DFT results

strontium aluminate (SrAl2O4) in C2, +1.5% biaxial strain parallel to (010); r2SCAN; volume 14.0 Å³/atom; vs experimental value: unstrained SrAl2O4 (P21): volume = 13.71 Å³/atom (diffraction)
Sn2Si7Ge in Cm; r2SCAN; volume 23.0 Å³/atom
ScHfZr2 in P4/mmm; r2SCAN; volume 23.2 Å³/atom
BaMgC2O6 in R-3; MACE-MPA-0+D3(BJ) (machine-learned potential); volume 12.5 Å³/atom; vs experimental value: BaMgC2O6 (R32): volume = 12.21 Å³/atom (diffraction)